Simulation summary

Compound	Space group	System	Functional	Remark	Result	experiment
Ta₂WCN₂	Pm	-	PBEsol	-	electronic density of states near the Fermi level (within about 0.4 eV) 0.105 states/eV per atom	-
rhombohedral chromium(III) chloride	-	isolated sheet, 2-layer stack	optB88-vdW	-	electron affinity 5.05 eV	-
Mg₃NP	Pnma	-	PBE	-	calculated largest E_g near the Fermi energy 1.609 eV; calculated E_LUMO − E_HOMO 1.609 eV	-
GaAl2	-	(001) film, about 9 Å thick ({111} on the underlying cubic axes), with Sn for the outermost Al	LDA	-	electronic density of states near the Fermi level (within about 0.2 eV) 0.508 states/eV per atom	-
MnNiO₂ (manganese nickel oxide)	P4/mmm	(110) face, 8.7-Å-thick slab	LDA	not the ground state	workfunction 3.97 eV	-
molybdenum (111) surface	Im3̄m	12.8-Å-thick slab	LDA	doubtful: the pseudopotential, basis or grid may have caused an error	workfunction 3.66 eV	work function = 4.36 eV (bcc, single crystal, (111) face)
titanium dioxide	Fd3̄m	F_O, on 1 of 16 sublattice sites	PBEsol	-	a 8.384 Å; mean distance between the dopant and its 2 nearest neighbours 1.934 Å; per-atom volume change ΔV/V_0 1.443 %	-
Ge₅Si	Cm	Sb_Ge (next to 2 Ge and 2 Si), +1% biaxial strain in the (001) plane, 1/25 doping	LAK	doubtful: it includes the strain energy of another functional's geometry	substitution energy 1.26 eV	-
vanadium aluminum carbide MAX phase	-	-	PET-OMAD-S (machine-learned potential)	-	formation energy from the elements -0.58 eV per atom	formation enthalpy = -188 kJ/mol (give or take 0.037, at 298 K, from a reaction's equilibrium temperature)
DyFe2Ge2	I4/mmm	-	MACE-MPA-0 (machine-learned potential)	doubtful: it relaxed to a cell whose proportions differ from the given one's by over 8%	mean atomic volume 15.9 Å³ per atom	volume = 16.36 Å³/atom (diffraction)
TiSiC2	P3m1	Ta substituting for Ti (site 1 of 2), 1 in 8	PBE	-	substitution energy 0.56 eV	-
α-tin monoxide	P4/nmm	Sb_Sn, dopant: Sb, 12.5%	LDA	-	electronic density of states near the Fermi level (within about 0.4 eV) 0.112 states/eV per atom	-
Cd₃SeTe₂	P3m1	-	LDA	-	mean atomic volume 30.6 Å³ per atom	-
wurtzite mercury telluride (112̄0) surface	-	6.9-Å-thick slab	PBEsol	-	electron affinity 3.99 eV	HgTe (F-43m): electron affinity = 5.5 eV
beryllium fluoride	P6₂22	Cu_Be, on 1 of 9 sublattice sites	r²SCAN	-	total spin moment m_s of the cell 1 μ_B; highest spin moment of any atom 0.777 μ_B	-
intermetallic MnFe₆ (100) surface	C2/m	8.9-Å-thick slab	PBE	-	workfunction 4.22 eV	-